First-principles data

compound; space group; system; experiment; theory; remark; result
Ti3CN2; P-3m1; (10-10) face, 10.5 Å film; -; DFT-r2SCAN; doubtful: it includes the strain energy of another functional's geometry; surface energy 3.18 J/m2
LuNi4As2; P4_2/mnm; (001) face, 9.3 Å film; -; DFT-PBEsol; -; density of states within about 0.2 eV of the Fermi level 0.783 states/eV per atom
TaAl3; -; (100) film, about 8 Å thick; -; DFT-PBE; -; "lattice constant a 3.861 Å; lattice constant b 8.573 Å; mean distance to the nearest neighbour 2.715 Å; height between the outermost atoms 5.892 Å"
VWMoSi6; Fmm2; point defect W_Si^{0} (next to 3 Mo, 5 Si, 1 V and 1 W), 27-atom cell; -; r2SCAN+SOC; doubtful: the average over energy may be far from the value at the Fermi level itself, and can even change the other way; density of states within about 0.4 eV of the Fermi level 0.253 states/eV per atom
WVO4; Pmn2_1; -; -; SCAN; doubtful: it includes the strain energy of another functional's geometry; formation energy -2.40 eV/atom
NbMoCN; R3m; -; -; DFT-PBE; -; "lattice constant a 3.136 Å; lattice constant c 15.34 Å"
BiSb3Se3Te3; P1; point defect V_Te^{0} (site 3 of 3), 30-atom cell, from the pure elements; -; PBE+D3(BJ); -; formation energy 1.60 eV
Ir2RhCo9; P-62m; -; -; RPBE; doubtful: it includes the strain energy of another functional's geometry; formation energy 0.05 eV/atom
cuprite (cuprous oxide); -; (111) face, 9.8 Å film; -; revPBE; doubtful: it includes the strain energy of another functional's geometry; surface energy 0.50 J/m2
C (carbon); -; point defect B_C in a sheet, 12.5% B; -; DFT-PBEsol; -; work function 5.51 eV
Mg3Bi; Pm-3m; point defect Cd_Bi, 25% Cd; -; r2SCAN+D3(BJ); -; density of states within about 0.4 eV of the Fermi level 0.371 states/eV per atom
1T-HfSe2; P-3m1; sheet, 4 layers; -; rev-vdW-DF2; -; hole mass (harmonic mean over directions) 0.177 m_e
beta-gallium selenide; P6_3/mmc; two-dimensional (2D) nanosheet, 2 layers; -; MACE-MPA-0+D3(BJ) (machine-learned potential); -; cleavage energy 0.34 J/m2
ordered Ba0.5Sr0.5Zr0.5Ti0.5O3; Pm; -; -; rigid-ion Morse (force field); doubtful; elastic Debye temperature 570.9 K
CuBS2; I-42d; -; -; DFT-PBEsol; -; volume 13.8 Å³/atom
wurtzite gallium arsenide; -; (10-10) face, 14.0 Å film; bulk GaAs (F-43m): band gap = 1.43 eV (bulk); PBE0@PBE; -; computed smallest direct gap 2.008 eV
LiBiO3; R-3; -; -; DFT-r2SCAN; -; mean electron effective mass 0.39 m_e
ordered Cs0.5K0.5Br0.5I0.5; Pmm2; point defect V_Br^{0}, under +1% of biaxial strain in the (100) plane (on the ordered crystal's own axes), 32-atom cell, from the pure elements; -; PET-OMat-S (machine-learned potential); -; formation energy 3.37 eV
RuAs4; P21/c; (010) surface, 10.2 Å film; -; DFT-PBEsol; -; ionization energy 4.83 eV
ordered Zr0.5Ti0.5S2; P2_1/m; (010) face, 5.5 Å film; -; DFT-HSE06; -; ionization energy 6.65 eV
wurtzite boron nitride; -; (11-20) face, 12.7 Å film; BN (hexagonal (h-BN), P63/mmc): smallest direct gap = 6.4 eV (film, 300 K, photocurrent spectroscopy); DFT-PBEsol; -; computed smallest direct gap 4.226 eV
CuPt-ordered InGaAs2; R3m; (11-20) surface, 6.2 Å film; -; r2SCAN+D4; -; electron affinity 4.57 eV
YInSiGeO7; P1; -; -; DFT (LDA); -; volume 12.5 Å³/atom
ordered LaCI0.5Br0.5; -; two-dimensional (2D) nanosheet; -; optB86b-vdW; -; density of states within about 0.4 eV of the Fermi level 0.291 states/eV per atom